First-principles data

According to DFT (r2SCAN), GePb₃C₃Sn in Amm2 has a lowest optical phonon at the zone centre (negative if imaginary) of 30.92 cm⁻¹.
According to BEEF-vdW, KLaSe2 in P63/mmc has a mean electron effective mass of 1.01 electron masses.
At the DFT (PBEsol) level, HgZnSeTe in P3m1 (-1.5% biaxial strain in the (001) plane) shows a lowest optical phonon at the zone centre (negative if imaginary) of 19.87 cm⁻¹.
According to DFT-LDA, NiTaSi in C2/m (remark: doubtful: it includes the strain energy of another functional's geometry) has a formation energy of -0.66 eV per atom.
At the rev-vdW-DF2 level, gamma-InSe (-2% biaxial strain in the (0001) plane) shows an energy relative to the unstrained cell of 5.689 meV/atom and a mean in-plane stress, positive in tension of -1.560 GPa.
At the DFT (PBEsol) level, ordered Si₀.₅Ge₀.₅ in Pnnm (remark: without LO-TO splitting) shows a highest zone-center phonon frequency of 472 cm⁻¹. In experiments on Si0.5Ge0.5 (diamond-type random alloy, Fd-3m), the highest zone-centre phonon is 490 cm⁻¹ (film, 300 K, Raman scattering).
According to r2SCAN-L, Ga₂Ru in Fddd has a volume of 14.2 Å³ per atom.
According to rev-vdW-DF2, PtAu in P-6m2 (remark: without LO-TO splitting) has a highest zone-center phonon frequency of 131 cm⁻¹.
According to PBEsol+D3(BJ), Cu₂AgI₄ in P-42m (+2.4% biaxial strain in the (001) plane, other dimensions held) has a theoretical band gap of 0.00 eV.
At the hybrid DFT (HSE06) level, alpha-Ti shows a density of states within about 0.2 eV of the Fermi level of 0.564 states/eV per atom and a mean Fermi velocity of 4.212 10⁵ m/s.
According to hybrid DFT (HSE06), AlPd₆Mo in P4/mmm has a density of states within about 0.2 eV of the Fermi level of 0.253 states/eV per atom, a spin polarisation near the Fermi level of 54.59 % and a largest spin moment on one atom of 1.590 μB.
According to DFT (PBEsol), LuSeF in P4/nmm (remark: doubtful) has a static dielectric constant of 18.0.
According to optB86b-vdW, TaTiGe in I4/mmm has a density of states within about 0.2 eV of the Fermi level of 0.576 states/eV per atom.
At the DFT (PBEsol) level, GaPtSc in P6₃/mmc shows a theoretical band gap of 0.00 eV.
At the DFT (PBEsol) level, Al₂Cu₂S₂TeSe in P1 shows a lowest optical phonon at the zone centre (negative if imaginary) of 68.35 cm⁻¹.
According to DFT (PBEsol), LiNbO3-type MgSiO₃ has a formation energy of -2.72 eV per atom. In experiments on MgSiO3 (enstatite (orthorhombic), Pbca), the formation enthalpy is -1545.6 kJ/mol (298.15 K).
At the PET-OMat-S (machine-learned potential) level, InRu₂W in P4/mmm (remark: without LO-TO splitting) shows a highest zone-center phonon frequency of 179 cm⁻¹.
According to PET-OMAD-S (machine-learned potential), Al₃Pt₅ in Cmmm has a volume of 14.4 Å³ per atom.
At the HISS+SOC level, Cd₂Tl₃Cl₇ in I4/mmm shows a theoretical smallest direct gap of 4.524 eV.
At the hybrid DFT (HSE06) level, AuAg₃Ca₄Sb₄ in Imm2 shows a volume of 25.9 Å³ per atom.
At the DFT (PBEsol) level, CdSrCs₂Cl₆ in Fm-3m (-0.8% biaxial strain in the (110) plane) shows an energy relative to the unstrained cell of 0.563 meV/atom and a mean in-plane stress, positive in tension of -0.363 GPa.
According to DFT (r2SCAN), NbRbSe₃ in Cmc2₁ has a lattice constant a of 7.480 Å, a lattice constant b of 12.82 Å, a lattice constant c of 6.188 Å, a density of 4.649 g/cm³, a mean distance to the nearest neighbour of 2.685 Å and a shortest distance from Se to its first shell of neighbours of 2.413 Å.
According to DFT (r2SCAN), MgCd₄S₄Se in R3m (+1.6% biaxial strain in the (11-20) plane) (remark: doubtful) has a mean electronic relative permittivity of 5.307 and a long-wavelength refractive index (mean over directions) of 2.304.
According to MS2, Cu3N in Pm-3m (+0.8% biaxial strain in the (110) plane) has an energy relative to the unstrained cell of 0.739 meV/atom and a mean in-plane stress, positive in tension of 1.438 GPa.